orthorhombic Cu3AsP2Cl2 (space group Fmm2) (pressurized to 4.5 GPa) was studied in GGA-PBE, where its lattice constant a equals 6.332 Å, its lattice constant b equals 7.998 Å, its lattice constant c equals 12.09 Å, its density equals 4.323 g/cm³, its mean distance to the nearest neighbour equals 2.265 Å and its shortest distance from As to its first shell of neighbours equals 2.292 Å.
tetragonal NbWCr2N2 (space group P4/nmm) (P4/nmm atomic arrangement with 50% mixed pairs) was studied in GGA-PBE, where its density of states within about 0.4 eV of the Fermi level equals 0.445 states/eV per atom.
Within HSEsol, monoclinic Mg2InVO6 (space group Cc) (+3% equibiaxial strain in (001)) is found to have a calculated smallest direct gap of 3.237 eV.
Within r²SCAN, orthorhombic AlTaO4 (space group Cmc21) (+0.75% equibiaxial strain in (001)) is found to have a volume of 11.9 Å³ per atom. As measured, unstrained AlTaO4 (C2/m) has a volume of 11.73 Å³/atom (diffraction).
cubic Cs2RuCl6 (space group Fm-3m) ([001] axis strained uniaxially by +1.5%) was studied in GGA-PBEsol, where its density equals 3.728 g/cm³, its mean distance to the nearest neighbour equals 2.598 Å, its shortest distance from Cs to its first shell of neighbours equals 3.558 Å, its longest distance from Cs to its first shell of neighbours equals 3.591 Å and its mean transverse strain equals -0.462 %.
Within HSEsol, ScGaN2 (space group P4/mmm) is found to have a calculated band gap of 0.57 eV.
Within GGA-PBE, a freestanding sheet of Ge2MoCrTe6 (uniaxial strain εyy = +2%, y in-plane and ⊥ shortest lattice vector) is found to have an ionization potential of 5.05 eV.
Within GGA-PBE, cubic CoPt (space group Pm-3m) is found to have a density of states within about 0.2 eV of the Fermi level of 1.635 states/eV per atom, a spin polarisation near the Fermi level of -86.54 % and a largest spin moment on one atom of 1.950 μB. As measured, CoPt (CuAuI type, P4/mmm) has an ordered moment of 1.6 μB (for Co, atomically ordered).